Computed values

- wurtzite AlN with Si replacing Al at the 180° domain wall on (213̄0), IDB*-type domain wall, kink period 2½ cells, stepping by propagation of existing kinks, biaxially strained -2% normal to the polar direction, charge +1, one defect for every 81 Å² of wall: r²SCAN on r²SCAN+rVV10 geometries (remark: not checked against measurements; uncorrected for its images' field, which can attract the wall) defect binding energy at the domain wall, where positive values favor binding 0.104 eV, absolute value of the defect energy difference between the two domains 0.000 eV
- θ-Al₂O₃ (space group C2/m), Hᵢ-F(O) associate, energetically preferred configuration in each charge state: r2SCAN (remark: the pair may not be bound; not checked against measurements) (2+/0) CTL above the VBM 2.75 eV, shift per unit pressure of the (+2/0) defect level measured from the valence band edge, ET − EV 5 meV/GPa, pressure coefficient of the energy separation from the (+2/0) level up to the CBM 40 meV/GPa
- 3-hexyne adsorbed on TiN(111), with a full layer of NH in the places of the next N, non-dissociative adsorption, θ = 0.68 nm⁻²: r²SCAN+rVV10 (remark: an idealized termination) distortion energy of the surface on adsorption 0.04 eV, adsorbate distortion energy 0.00 eV, ΔE_int of the deformed adsorbate and slab -0.62 eV, E_ads,nl (nonlocal dispersion part of the adsorption energy) -0.41 eV
- orthorhombic K₃Hg₁₁ (space group Immm), axes labelled in order of increasing length, a to c: r2SCAN cell length a 5.194 angstrom, lattice parameter b 10.621 angstrom, c-axis lattice parameter 14.995 angstrom; vs experiment: a = 5.122, b = 10.063, c = 14.782 Å (diffraction, on the paper's own axes)
- platinum cluster containing 2 atoms, supported on copper(111), prior to any reaction with the substrate: PBEsol (remark: the same calculation in r2SCAN+rVV10 missed its lab check) energy of the heaped or upright form less the flat-lying form 2.62 eV
- MgO (space group Fm-3m), interstitial Ni, in the lowest form on its migration path: r2SCAN (remark: not checked against measurements) P_min (q = 0), lowest principal value of the elastic dipole tensor Pij (P > 0 for expansion) 14.3 eV, intermediate principal elastic dipole component, charge 0 (sign convention: positive = expansive) 22.5 eV, largest eigenvalue of the defect force-dipole tensor at charge 0 (positive when the defect expands the lattice) 36.3 eV
- amorphous SiO2 with 4.1 OH per nm², reaction [C2H3O2]* + Hf(OtBu)4 → OtBu* + [C2H3O2]Hf(OtBu)3 (Hf(OtBu)4 = tetrakis(tert-butoxo)hafnium) at a full inhibitor layer of acetic acid (bound by AcOH + OH* → C2H3O2* + H2O; 3.4 per nm²), less one molecule per cell,, 1.45 nm² cell, gas at 10 Pa: transition-state theory on rev-vdW-DF2//r²SCAN+rVV10 (remark: not checked against measurements; one patch of a glass that a learned potential made; the slab has a lower form; with estimated vibrations) lg(r_net / s⁻¹) per site, competing pathways excluded, T = 150 °C -8.2, lg(r_net / s⁻¹) per site, competing pathways excluded, T = 250 °C -7.8, lg(r_net / s⁻¹) per site, competing pathways excluded, T = 350 °C -7.6
- 4H-SiC (space group P63mc), vacancy of Si, 4H polytype, charge -1, spin 3/2, on the hexagonal site of Si, about C3v symmetry, nucleus: C with 3 Si at 1.83 Å, with the most spin, mean of 4 alike: HSE06 isotropic ¹³C hyperfine coupling constant 45.3 MHz, dipolar ¹³C hyperfine coupling constant T (A∥ = a_iso + 2T) 17.4 MHz, Voronoi spin population of the atom 0.603 electrons, s-projected spin magnetization within the atom's PAW sphere 0.029 electrons, p contribution to the site's PAW-sphere spin magnetisation 0.301 electrons
- Σ27 (115)[1-10] symmetric tilt grain boundary in CsCl-type IrAl: LAK + Landauer transport (remark: the same calculation in r2SCAN missed its lab check on pure metals' clean boundaries) RA product 11.8 fΩ m², mean electron reflectivity 77.1 %, Landauer conductance per unit area 0.06538 ×10¹⁵ S/m²
- Cp(ads) → cyclo[CCHCHCHCH](ads) + H(ads) on CoSi(100) (Co/Si termination): rev-vdW-DF2 (remark: the barrier may be too low, as DFT didn't follow the whole path) breaking C-H bond distance at the TS 1.81 angstrom, magnitude of the TS imaginary frequency with the slab atoms held fixed 505 cm⁻¹, q_ads(TS), net Bader charge -1.02 e, change in forward activation energy on including zero-point energy -0.19 eV
- hexafluoroacetylacetone (enol) adsorbed on Mo(110), with half a layer of O in threefold hollows (2×1), non-dissociative adsorption, θ = 0.89 nm⁻²: vdW-DF2 (remark: at best metastable, as a reacted form is lower in r2SCAN+rVV10) shortest O(adsorbate)-Mo(surface) bond length 2.16 angstrom
- fluorine impurity at the CSL Σ9 (221)[11̄0] symmetric tilt boundary in fcc rhodium, areal solute density 1/0.87 nm⁻²: RPBE (remark: only its sign in r2SCAN was checked against measurements) change in Griffith work of interfacial separation per solute atom (Rice-Wang, negative if embrittling), solute at the energetically preferred site on either fracture surface -2.85 eV